First-principles data

Crystal & Space group & System & Theory & Result & experiment \\
\hline
GeSiO4 & Pc & -1.5% biaxial strain in the (001) plane & CHGNet 0.3.0 (machine-learned potential) & E_strained − E_unstrained 1.273 meV atom⁻¹; mean biaxial stress (tension positive) -0.852 GPa & - \\
MoWO5 & I4mm, No. 107 & - & LDA & density of states N(E) averaged over approximately EF ± 0.2 eV 0.403 states/eV per atom & - \\
HfNbNO3 & P21, No. 4 & -1% (001) biaxial strain & r²SCAN & hole effective mass mh* harmonically averaged over directions 1.505 m_0; E_strained − E_unstrained 3.488 meV atom⁻¹; mean biaxial stress (tension positive) -4.798 GPa & - \\
WFe & Cmmm, No. 65 & uniaxial strain ∥ [001]: -1% & PBEsol & maximum distance from Fe to its first-shell neighbors 3.147 angstrom; average strain perpendicular to the loading direction 0.278 % & - \\
ordered Mg0.5Cd0.5Se & Amm2, No. 38 & - & HSE06@PBE & calculated energy band gap 2.28 eV & - \\
PtAgCuGa & Pmmm, No. 47 & - & SevenNet-l3i5 (machine-learned potential) & incompressibility 144 GPa & - \\
cobalt (Co) & Fd-3m, No. 227 & - & LDA & V/N 10.6 Å³/atom & Co (Fm-3m): volume = 11.13 Å³/atom (291 K, diffraction) \\
In4C2Ge & R3m & at 8 GPa & rev-vdW-DF2 & lattice constant a 3.426 angstrom; cell parameter along the c axis 37.99 angstrom; calculated density 7.172 g/cm^3; average nearest-neighbour interatomic distance 2.370 angstrom; shortest C nearest-neighbour distance 2.128 angstrom; maximum distance from C to its first-shell neighbors 2.329 angstrom & - \\
C & Fd-3m & - & LDA & V/N 5.5 Å³/atom & volume = 5.67 Å³/atom (diffraction) \\
cadmium sulfide (CdS) & P63mc, No. 186 & with the lattice vectors of CdSe & PBE & calculated energy band gap 0.75 eV & unstrained CdS (P63mc): band gap = 2.4 eV (295 K) \\
AlSn2N & P63/mmc, No. 194 & - & PBE & V/N 19.1 Å³/atom & - \\
AgSbBr4 & R-3m, No. 166 & - & PBE+D3(BJ) & formation energy from the elements -0.46 eV per atom & - \\
BaAg2TiSe4 & I222, No. 23 & -3% (010) biaxial strain & PBEsol & E_strained − E_unstrained 7.687 meV atom⁻¹; mean biaxial stress (tension positive) -1.560 GPa & - \\
TiW2MoSi8 & Cmmm, No. 65 & - & PET-OMat-S (machine-learned potential) & incompressibility 192 GPa & - \\
BAlAsSb & Pmm2 & - & PET-OMat-S (machine-learned potential) & V/N 21.3 Å³/atom & - \\
silver orthovanadate (Ag3VO4) & C2/c, No. 15 & -0.75% (001) biaxial strain & r²SCAN & lattice constant a 10.01 angstrom; cell length b 4.947 angstrom; cell parameter along the c axis 10.28 angstrom; calculated density 6.343 g/cm^3; average nearest-neighbour interatomic distance 1.910 angstrom; shortest Ag nearest-neighbour distance 2.159 angstrom & Ag3VO4 (C2/c): a = 10.176, b = 4.978, c = 10.214 Å (single crystal, 100 K, single-crystal X-ray diffraction, on the paper's own axes) \\